Calculated properties

[r²SCAN, harmonic] MnGaAl2 (I4/mmm): lowest optical phonon at Γ (negative if imaginary) by r2SCAN = 167 cm⁻¹, highest phonon at Γ without the LO shift by r2SCAN = 350 cm⁻¹, lowest phonon among the waves that double the cell (negative if imaginary) by r2SCAN = 107 cm⁻¹, most imaginary phonon (negative, or 0 if there is none) by r2SCAN = 0 cm⁻¹, top of the phonon spectrum by r2SCAN = 374 cm⁻¹, mean phonon frequency by r2SCAN = 210 cm⁻¹
[r²SCAN, harmonic] orthorhombic Sc5PS4 (#71): lowest optical phonon at Γ (negative if imaginary) by r2SCAN = 114 cm⁻¹, highest phonon at Γ without the LO shift by r2SCAN = 358 cm⁻¹, lowest phonon among the waves that double the cell (negative if imaginary) by r2SCAN = 61 cm⁻¹, most imaginary phonon (negative, or 0 if there is none) by r2SCAN = 0 cm⁻¹, top of the phonon spectrum by r2SCAN = 359 cm⁻¹, mean phonon frequency by r2SCAN = 228 cm⁻¹
[r²SCAN+rVV10, harmonic] tetragonal Cd3BeTe4 (#121): lowest optical phonon at Γ (negative if imaginary) by r2SCAN = 40 cm⁻¹, highest phonon at Γ without the LO shift by r2SCAN = 420 cm⁻¹, lowest phonon among the waves that double the cell (negative if imaginary) by r2SCAN = 31 cm⁻¹, most imaginary phonon (negative, or 0 if there is none) by r2SCAN = 0 cm⁻¹, top of the phonon spectrum by r2SCAN = 430 cm⁻¹, mean phonon frequency by r2SCAN = 142 cm⁻¹
[r²SCAN+rVV10, harmonic] rhombohedral Cs3(CO3)F (#167): lowest optical phonon at Γ (negative if imaginary) by r2SCAN = 26 cm⁻¹, highest phonon at Γ without the LO shift by r2SCAN = 1379 cm⁻¹, lowest phonon among the waves that double the cell (negative if imaginary) by r2SCAN = -8 cm⁻¹, top of the phonon spectrum by r2SCAN = 1420 cm⁻¹
[r²SCAN, harmonic] normal spinel magnesium aluminum oxide: lowest optical phonon at Γ (negative if imaginary) by r2SCAN = 266 cm⁻¹, highest phonon at Γ without the LO shift by r2SCAN = 769 cm⁻¹, lowest phonon among the waves that double the cell (negative if imaginary) by r2SCAN = 143 cm⁻¹, most imaginary phonon (negative, or 0 if there is none) by r2SCAN = 0 cm⁻¹, top of the phonon spectrum by r2SCAN = 855 cm⁻¹, mean phonon frequency by r2SCAN = 473 cm⁻¹; vs lab value: highest zone-centre phonon 768 cm⁻¹ (cubic spinel, single crystal, confocal Raman)
[r²SCAN, harmonic] monoclinic ZrSi2O6 (#15): lowest optical phonon at Γ (negative if imaginary) by r2SCAN = 96 cm⁻¹, highest phonon at Γ without the LO shift by r2SCAN = 1110 cm⁻¹, lowest phonon among the waves that double the cell (negative if imaginary) by r2SCAN = 53 cm⁻¹, most imaginary phonon (negative, or 0 if there is none) by r2SCAN = 0 cm⁻¹, top of the phonon spectrum by r2SCAN = 1187 cm⁻¹, mean phonon frequency by r2SCAN = 499 cm⁻¹
[r²SCAN+rVV10, harmonic] hexagonal ScZn3 (#194): lowest optical phonon at Γ (negative if imaginary) by r2SCAN = 61 cm⁻¹, highest phonon at Γ without the LO shift by r2SCAN = 262 cm⁻¹, lowest phonon among the waves that double the cell (negative if imaginary) by r2SCAN = 47 cm⁻¹, most imaginary phonon (negative, or 0 if there is none) by r2SCAN = 0 cm⁻¹, top of the phonon spectrum by r2SCAN = 262 cm⁻¹, mean phonon frequency by r2SCAN = 153 cm⁻¹
[r²SCAN, harmonic] tetragonal Sr3Ta2O7 (#139): lowest optical phonon at Γ (negative if imaginary) by r2SCAN = 70 cm⁻¹, highest phonon at Γ without the LO shift by r2SCAN = 644 cm⁻¹, lowest phonon among the waves that double the cell (negative if imaginary) by r2SCAN = -26 cm⁻¹, most imaginary phonon (negative, or 0 if there is none) by r2SCAN = -26 cm⁻¹, top of the phonon spectrum by r2SCAN = 777 cm⁻¹
[r²SCAN, harmonic] Y2CTe (P63/mmc): lowest optical phonon at Γ (negative if imaginary) by r2SCAN = 67 cm⁻¹, highest phonon at Γ without the LO shift by r2SCAN = 486 cm⁻¹, lowest phonon among the waves that double the cell (negative if imaginary) by r2SCAN = 39 cm⁻¹, most imaginary phonon (negative, or 0 if there is none) by r2SCAN = 0 cm⁻¹, top of the phonon spectrum by r2SCAN = 486 cm⁻¹, mean phonon frequency by r2SCAN = 190 cm⁻¹
[r²SCAN, harmonic] hexagonal Zr2ZnC (#194): lowest optical phonon at Γ (negative if imaginary) by r2SCAN = 35 cm⁻¹, highest phonon at Γ without the LO shift by r2SCAN = 547 cm⁻¹, lowest phonon among the waves that double the cell (negative if imaginary) by r2SCAN = 23 cm⁻¹, most imaginary phonon (negative, or 0 if there is none) by r2SCAN = -34 cm⁻¹, top of the phonon spectrum by r2SCAN = 584 cm⁻¹
[r²SCAN+rVV10, harmonic] Pb3In4O12 (P-1): lowest optical phonon at Γ (negative if imaginary) by r2SCAN = 59 cm⁻¹, highest phonon at Γ without the LO shift by r2SCAN = 642 cm⁻¹, lowest phonon among the waves that double the cell (negative if imaginary) by r2SCAN = 33 cm⁻¹, most imaginary phonon (negative, or 0 if there is none) by r2SCAN = 0 cm⁻¹, top of the phonon spectrum by r2SCAN = 646 cm⁻¹, mean phonon frequency by r2SCAN = 316 cm⁻¹
[r²SCAN, harmonic] hexagonal GdNi4B (#191): lowest optical phonon at Γ (negative if imaginary) by r2SCAN = 84 cm⁻¹, highest phonon at Γ without the LO shift by r2SCAN = 623 cm⁻¹, lowest phonon among the waves that double the cell (negative if imaginary) by r2SCAN = 58 cm⁻¹, most imaginary phonon (negative, or 0 if there is none) by r2SCAN = 0 cm⁻¹, top of the phonon spectrum by r2SCAN = 625 cm⁻¹, mean phonon frequency by r2SCAN = 236 cm⁻¹